Calculated properties

TaMo3Se8 in Pm | optB88-vdW | ΔH_f: -0.69 eV atom⁻¹
ZrS2 in R-3m | r2SCAN+D3(BJ) | ΔH_f: -1.88 eV atom⁻¹; vs lab value: ZrS2 (P-3m1): formation enthalpy = -1.98 eV/atom (powder, assessed value from the OECD NEA thermochemical review)
La3NiIr2Zn3 in P-62m | MS-B86bl | ΔH_f: -0.50 eV atom⁻¹
LaZn2GeC in Cmcm | PBEsol | ΔH_f: -0.10 eV atom⁻¹
YScSi3Ge3 in C2/m | HSE06 | ΔH_f: -0.37 eV atom⁻¹
CoNiB2 in C2/m | HSE06 | ΔH_f: -0.15 eV atom⁻¹
Pb2CdSe2Te in Immm | MACE-MPA-0 (machine-learned potential) | ΔH_f: -0.47 eV atom⁻¹
Pd2Co2Ni2SiGe2 in Pm | SOGGA | ΔH_f: -0.43 eV atom⁻¹
MnCuO2 in I4122 | r²SCAN | ΔH_f: -1.29 eV atom⁻¹
Nd2CN2O2 in P-3m1 | MACE-MPA-0 (machine-learned potential) | ΔH_f: -2.20 eV atom⁻¹
CaCu4SbAs in Cmmm | PBEsol | ΔH_f: -0.30 eV atom⁻¹
In2Al2As3Sb in Amm2 | PBEsol | ΔH_f: -0.23 eV atom⁻¹
Hf4ZrSSe9 in Cm | r2SCAN+D3(BJ) | ΔH_f: -1.60 eV atom⁻¹
PbCd3SSe3 in Pmm2 | BLYP | ΔH_f: -0.68 eV atom⁻¹
Ag2ZnIn2S5 in Cm | PBEsol+D3 (remark: doubtful: it includes the strain energy of another functional's geometry) | ΔH_f: -0.56 eV atom⁻¹
As2Se3 in C2/m, sheet, 1 layer | r2SCAN+D3(BJ) | ΔH_f: -0.03 eV atom⁻¹
Hf2Ta4Si3Ge in Amm2 | PET-MAD-S 1.6 (machine-learned potential) | ΔH_f: -0.64 eV atom⁻¹
AuSn2Sb in R-3m | r2SCAN+SOC (remark: doubtful: it includes the strain energy of another functional's geometry) | ΔH_f: -0.03 eV atom⁻¹
Sn3TeO4Br2 in Amm2 | MS2 (remark: doubtful: it includes the strain energy of another functional's geometry) | ΔH_f: -1.18 eV atom⁻¹
TaMo2S6 in Cm | PET-OMat-S (machine-learned potential) (remark: doubtful: it includes the strain energy of another functional's geometry) | ΔH_f: -0.93 eV atom⁻¹
Sc8C4Sb2AsP in Imm2 | OFR2 (remark: doubtful: it includes the strain energy of another functional's geometry) | ΔH_f: -0.94 eV atom⁻¹
HfZrSeTe3 in Cm | HSE06+D3(BJ) (remark: doubtful: it includes the strain energy of another functional's geometry) | ΔH_f: -1.12 eV atom⁻¹
Ta5Ru in C2/m | MACE-MPA-0 (machine-learned potential) | ΔH_f: -0.20 eV atom⁻¹
MgTi3O6 in R-3 | LDA (remark: doubtful: it includes the strain energy of another functional's geometry) | ΔH_f: -3.26 eV atom⁻¹